Computed values

crystal	space group	system	method	remark	result	experimental value
Zn2GeSiP4	I-4	Fe on Zn's site, site 2c at 0 0.5 0.25	r2SCAN with HSE06 band edges	-	zero phonon line (hole capture at charge -1) 1.19 eV; relaxation energy (hole capture at charge -1) 0.15 eV; mean phonon energy (hole capture at charge -1) 33 meV; lower bound on the Huang Rhys factor (hole capture at charge -1) 4.4; classical barrier to nonradiative capture (hole capture at charge -1) 1.87 eV; emission peak if radiative (hole capture at charge -1) 1.04 eV	-
Sc2TeO6	P42/mnm	Sc on Te's site	r2SCAN with HSE06 band edges	-	transition level above valence band (-2/-3) 1.39 eV; transition level below conduction band (-2/-3) 2.96 eV	-
Cs2NaYCl6	Fm-3m	(110) surface, ending in half a plane of Cl over Cs2NaYCl2, from the bulk band edges	r2SCAN+rVV10	-	electron affinity 2.13 eV	-
(LaxGd1−x)2O3 (x = 0.125)	P-3m1	disordered solid solution	r²SCAN	-	volume 14.5 Å³/atom	-
Ca6Ga2O	P21/c	(010) surface, ending in Ca over Ca and Ga	r²SCAN	-	outer atoms move out from slab middle (Ca) -0.23 Å	-
Sr4As2O	I4/mmm	arsenic monovacancy	DD-RSH-CAM	further charges may be stable	transition level above valence band (+3/+2) 0.24 eV; transition level below conduction band (+3/+2) 1.83 eV; transition level above valence band (+2/+1) 1.06 eV; transition level below conduction band (+2/+1) 1.01 eV; transition level above valence band (+1/0) 2.07 eV; transition level below conduction band (+1/0) 0.00 eV	-
Sr2GeO4	P2_1/c	-	r²SCAN	-	volume 14.9 Å³/atom	-
CaIrO3-type Fe2O3(001)	-	outermost layer half a layer of FeO, subsurface O, from the bulk band edges	HSE06	-	ionization energy 6.90 eV	Fe2O3 (hematite (alpha, corundum type), R-3c): ionisation energy = 6.6 eV (film, photoelectron spectroscopy)
CaAl2O4	P2_1/m	oxygen monovacancy, Wyckoff 2e, fractional coordinates (0.64, 0.25, 0.07), defect formation energy minimized over allowed chemical potentials	r2SCAN with HSE06 band edges	further charges may be stable	formation energy with Fermi level at valence band top (charge +2) -6.04 eV; formation energy with Fermi level at valence band top (charge +1) -2.45 eV; formation energy with Fermi level at valence band top (charge 0) 1.76 eV	-
InSe2	C2/m	-	r2SCAN+rVV10	-	energy above hull 49 meV/atom; cohesive energy 3.20 eV/atom; density 5.78 g/cm³	-
C	Fd-3m	Al on C's site next to a vacancy of C	r²SCAN	Al_C–v_C(-3) may not be converged	transition level above valence band (-2/-3) 3.29 eV	-
AgPd(SO4)2(112)	C2/m	outermost layer O, subsurface O, from the bulk band edges	r²SCAN	-	ionization energy 7.58 eV	-
Ir3Si5	P2_1/c	iridium monovacancy, at (0.05, 0.25, 0.26) on a 4e lattice site	r2SCAN with HSE06 band edges	further charges may be stable	emission width at 300 K (hole capture at charge -3) 0.21 eV	-
B-type Dy2O3(20-1)	-	outermost layer O, subsurface O and 2 Dy, from the bulk band edges	r²SCAN	4f levels left out	electron affinity 1.98 eV	-
Sr2Sn(Se4)(OH)6·6H2O(010)	P-1	outermost layer H, subsurface half a layer of O and H, from the bulk band edges	HSE06	-	ionization energy 5.30 eV	-
YAlGe(130)	Cmcm	outermost layer Ge, subsurface Y	r²SCAN	-	work function 3.95 eV	-